Calculated properties

Ag5Zn (Pmmm)
functional: AM05
remark: doubtful: it includes the strain energy of another functional's geometry
heat of formation: 0.0 eV atom⁻¹

NaBaSeF (P4/nmm)
functional: N12
second-order elastic constant C33: 51.53 GPa
second-order elastic constant C44: 21.80 GPa
VRH Poisson's ratio: 0.277
longitudinal acoustic velocity (polycrystalline average): 3.775 km s⁻¹
polycrystalline shear wave velocity: 2.097 km s⁻¹
θ_D^el: 241.5 K

MgHgS₂ (P4̄m2), at p = 4 GPa
functional: GW (G0W0 from PBE)
computed lowest direct bandgap: 2.233 eV

La₃In₂ (Immm)
functional: DFT (r2SCAN)
electronic DOS in a window of about ±0.4 eV centered on the Fermi energy: 0.881 states/eV per atom

ZnGa₂SnN₄ (I4̄)
functional: DFT (r2SCAN)
lowest optical phonon frequency at Γ (imaginary shown as negative): 161.0 cm-1
isotropic average of the lattice thermal conductivity tensor at room temperature: 61.48 W/mK
lattice thermal conductivity perpendicular to the c axis at room temperature: 61.12 W/mK
lattice thermal conductivity in the c direction at room temperature: 62.20 W/mK
isotopically pure lattice thermal conductivity κ_pure at room temperature, averaged over x, y and z: 69.04 W/mK

ZrTiSe₄ (P2/m), -3% strain applied along the [010] axis
functional: HSE06+D3(BJ)
remark: without LO-TO splitting
top zone-centre optical mode: 321 cm-1

antiferrodistortive SrTiO₃, +2.4% [110]/[001] shear strain
functional: DFT (PBEsol)
remark: without LO-TO splitting
top zone-centre optical mode: 819 cm-1
expt.: unstrained SrTiO3 (cubic perovskite, Pm-3m): highest zone-centre phonon 546 cm⁻¹ (earlier experimental reports)

PbMg₂ZnSe₄ (Pm)
functional: DFT (PBEsol)
polycrystalline shear wave velocity: 1.504 km s⁻¹
θ_D^el: 168.8 K

Li₃SbTe₄ (I4̄2m)
functional: r²SCAN+D3(BJ)-ATM
remark: doubtful
⟨ε_∞⟩: 6.972
n_∞ (orientational average): 2.640

TaPd₂ (Immm)
functional: r²SCAN+rVV10+SOC
volume: 15 Å3/atom
expt.: volume 15.36 Å³/atom (diffraction)

Mn₂BiSe (C2/m)
functional: hybrid DFT (HSE06)
volume: 23 Å3/atom

Cu₂NiCo (P4/mmm)
functional: EAM (force field)
volume: 11 Å3/atom

rhombohedral BiFeO3 (R3c), -2% biaxial strain in the (10-10) plane
functional: DFT (r2SCAN)
remark: without LO-TO splitting
top zone-centre optical mode: 641 cm-1
expt.: unstrained BiFeO3 (R3c): highest zone-centre phonon 598.84 cm⁻¹ (E mode, highest Raman-active mode)

Pb3Cd2SeTe4 (R-3m)
functional: DFT (LDA)
lowest optical phonon frequency at Γ (imaginary shown as negative): 28.11 cm-1

Ba2CrNbS4O2 (I4/mmm)
functional: DFT (LDA)
remark: not the ground state
total magnetic moment per atom: 0.3 Bohr magnetons per atom

BeAg₂I₄ (I4̄2m)
functional: DFT (PBEsol)
volume: 33 Å3/atom

ZrIr₂Li (P4/mmm)
functional: hybrid DFT (HSE06)
computed energy band gap: 0.0 eV

Ti₈LiPtCu₂ (C2/m)
functional: optB86b-vdW
electronic DOS in a window of about ±0.4 eV centered on the Fermi energy: 0.820 states/eV per atom

ScMo₅ (C2/m), at p = 12 GPa
functional: OFR2
computed energy band gap: 0.0 eV

Sn₃Ge (Fm3̄m)
functional: SCAN+rVV10
heat of formation: 0.2 eV atom⁻¹

Ti₃MnFe₂ (P4/mmm), at p = 2 GPa
functional: DFT (LDA)
total magnetic moment per atom: 0.0 Bohr magnetons per atom

K₂YBiSe₂S₂ (P2/m)
functional: DFT (PBEsol)
Γ-point frequency of the computational cell's topmost phonon branch: 236.7 cm-1
energy of mixing ΔE_mix (reference states: K₂YBiS₄ and K₂YBiSe₄, both in space group P2/m): 4.73 meV per atom

rock salt ZrC, (110) in-plane biaxial strain of +1.5%
functional: hybrid DFT (HSE06)
computed energy band gap: 0.0 eV

GdSbO4 (P2/c)
functional: DFT (PBEsol)
bulk elastic modulus: 130 GPa

Nb₃Mo (C2/m)
functional: DFT (PBEsol)
electronic DOS in a window of about ±0.4 eV centered on the Fermi energy: 1.003 states/eV per atom
Γ-point frequency of the computational cell's topmost phonon branch: 241.0 cm-1

NiPt₅Co₂ (I4/mmm)
functional: hybrid DFT (HSE06)
computed energy band gap: 0.0 eV

antifluorite Na₂O
functional: DFT (LDA)
computed energy band gap: 2.2 eV

W3Si4 (I4/mmm)
functional: TM
electronic DOS in a window of about ±0.2 eV centered on the Fermi energy: 0.162 states/eV per atom

HgSbAs (P3m1)
functional: hybrid DFT (HSE06)
second-order elastic constant C13: 10.98 GPa
second-order elastic constant C33: 5.47 GPa
second-order elastic constant C44: 9.18 GPa
VRH Poisson's ratio: 0.203
longitudinal acoustic velocity (polycrystalline average): 1.787 km s⁻¹
polycrystalline shear wave velocity: 1.090 km s⁻¹

FeSi (Pm-3m)
functional: LAK
volume: 10 Å3/atom

MnHfBr6 (R-3)
functional: HISS
computed energy band gap: 4.3 eV

Cs₃AuI₂ (I4/mmm)
functional: r²SCAN+D3(BJ)
heat of formation: -1.4 eV atom⁻¹